At the r2SCAN50 level, LiNaMoS4 (I-4) shows a calculated lowest direct band-gap energy E_dir of 5.035 eV.

At the SOGGA level, Ta2Al (I4/mmm) shows an atomic volume of 17.0 Å^3/atom.

At the PBEsol+SOC level, La2IrTe (R-3m) shows an electronic density of states near the Fermi level (within about 0.2 eV) of 0.621 states/eV per atom.

According to HSE06 hybrid DFT, Y₃ScAu₄ (P4/mmm) has an atomic volume of 22.3 Å^3/atom.

At the AM05 level, Hg₅Zn₂Te₇ (I-4m2) (remark: doubtful: it includes the strain energy of another functional's geometry) shows a formation energy of -0.23 eV per atom.

According to DFT (PBEsol), CsKWO2F4 (Cm) has an atomic volume of 18.1 Å^3/atom.

At the SOGGA level, YZrInGa (F-43m) shows a formation energy of -0.40 eV per atom.

At the HSE06+BSE level, orthorhombic tridymite (silica) (C222₁) ((001)-plane biaxial strain: +0.5%) shows a ground-state direct-exciton binding energy of 1.370 eV and a refractive index at 589 nm including excitonic effects of 1.536. In the lab, unstrained SiO2 (quartz, P3121) shows a refractive index of 1.544 (at 589 nm, birefringent). In the lab, unstrained SiO2 (α-quartz, P3121) shows an exciton binding energy of 0.6 eV (single crystal, approximate, absorption edge minus first exciton peak).

At the r2SCAN meta-GGA level, Mg₂ZnCdTe₄ (Pm) ((001)-plane biaxial strain: -2.4%) shows a calculated band gap of 2.06 eV.

At the rigid-ion Morse (force field) level, ilmenite-type ZnSnO3 (R-3) (+1.2% uniaxial strain along [0001]) shows a lowest Γ-point phonon frequency excluding acoustic modes (imaginary reported as negative) of 124.0 cm-1.

At the r2SCAN meta-GGA level, Al₂PAs (R-3m) shows a formation energy of -0.36 eV per atom.

At the DFT-LDA level, Zr3Ti3Te4 (Amm2) (-1% uniaxial strain along [100]) (remark: doubtful) shows an electronic density of states near the Fermi level (within about 0.2 eV) of 0.673 states/eV per atom.

At the HSE03 level, Ru₂PtAl₃ (Cmmm) (4.5 GPa) shows a lowest Γ-point phonon frequency excluding acoustic modes (imaginary reported as negative) of 116.6 cm-1.

At the LAK level, cubic Hf3N4 (I-43d) shows a calculated lowest direct band-gap energy E_dir of 1.599 eV. When it is measured, the band gap is 1.8 eV (at an unstated temperature, by x-ray absorption and emission).

According to r2SCAN+rVV10+SOC, LaH₂I (P-3m1) has a formation energy of -1.22 eV per atom.

At the DD-RSH-CAM level, quartz-type germanium dioxide ((0001)-plane biaxial strain: +3%) shows a calculated band gap of 7.93 eV. Experiment gives unstrained GeO2 (hexagonal, quartz type, P3121) a band gap of 6.6 eV.

At the DFT (PBEsol) level, LaLu₂Ga₂ (I4/mmm) shows a B_0 of 62 GPa.

At the r2SCAN+D3(BJ)-ATM level, Fr₅CuO₂S (P4/mmm) shows an atomic volume of 37.4 Å^3/atom.

According to r2SCAN meta-GGA, ThCr2Si2-type LaCo2Si2 (I4/mmm) has a calculated band gap of 0.00 eV.

At the DFT (PBEsol) level, Zr4C2SbP (P-6m2) shows an electronic density of states near the Fermi level (within about 0.2 eV) of 0.449 states/eV per atom, an isotropic shear modulus μ (Hill approximation) of 88.49 GPa, an isotropic Young's modulus in the Voigt–Reuss–Hill (VRH) scheme of 224.5 GPa, a single-crystal elastic constant C11 of 243.0 GPa, a single-crystal elastic constant C12 of 113.8 GPa and a single-crystal elastic constant C13 of 112.2 GPa.

According to AM05, RbBaBi (P6₃/mmc) has a formation energy of -0.81 eV per atom.

At the DFT (PBEsol) level, SrRuPb2O6 (R-3) shows a lowest Γ-point phonon frequency excluding acoustic modes (imaginary reported as negative) of 76.34 cm-1.

At the HSE06 hybrid DFT level, HgZn₃SeTe₃ (Pmm2) shows a calculated band gap of 1.19 eV.

At the optB86b-vdW level, AgCuMn₂O₄ (P-6m2) (remark: not the ground state) shows a calculated band gap of 0.00 eV.